{"formula": "LaTaO4", "sg": "Cmc21", "case": "-1.2% biaxial strain in the (001) plane", "xc": "PBE", "volume [Å³ per atom]": 13.9, "lab value": "unstrained LaTaO4 (Cmc21): volume 13.72 Å³/atom (diffraction)"}
{"formula": "NbTaW2", "sg": "P4/mmm", "xc": "PW91", "volume [Å³ per atom]": 17.0}